Calculated properties

AgCuIn2Se4 [I-42m], (100) slab, 11.8 Å thick film | HSEsol | electron affinity 5.29 eV
CsMgBi [P4/nmm], (100) slab, 10.0 Å thick film | TM | ionization potential 3.06 eV
Ir3Zn2Ga [Cmmm], (010) slab, 6.4 Å thick film | OFR2 (remark: doubtful: it includes the strain energy of another functional's geometry) | surface energy 2.03 J/m²
Hf2CoGe2 [P4/mbm], (100) slab, 6.2 Å thick film | r2SCAN+rVV10 | density of states within about 0.2 eV of the Fermi level 1.017 states/eV per atom
Sb6S2Se2Te5 [C2/m], sheet, 2 layers | HSE06+D3(BJ) (remark: doubtful: this k-mesh is coarse for a metal) | ionization potential 5.23 eV
TiCoPtGa [I-4m2], (100) slab, 3.9 Å thick film | PBEsol | work function 4.41 eV
Hf2Ni [I4/mcm] | r2SCAN | volume 17.6 Å³ per atom [experiment: volume 17.95 Å³/atom (diffraction)]
half-Heusler ZrNiBi | r2SCAN | volume 20.3 Å³ per atom
LaYAsSb [R3m], (11-20) slab, 6.5 Å thick film | r2SCAN+SOC (remark: doubtful: it includes the strain energy of another functional's geometry) | surface energy 1.20 J/m²
Pd5Ag4Zn [P4/mmm], neutral Ag vacancy (site 2 of 2), 40-atom host supercell, chemical potentials taken from the elemental phases | r2SCAN | defect formation energy 1.47 eV
Y2Cu2GeSn [P3m1], (11-20) surface, 8.7 Å film | r2SCAN | work function 3.69 eV
Sc3P2 [Pnma], As at the P position (7-fold site), substituted fraction x = 1/16 | r2SCAN | lattice constant a 6.958 Å | lattice constant b 3.776 Å | lattice constant c 14.46 Å | mean distance from the doped site to its 7 nearest neighbours 2.717 Å | change in volume per atom 0.504 %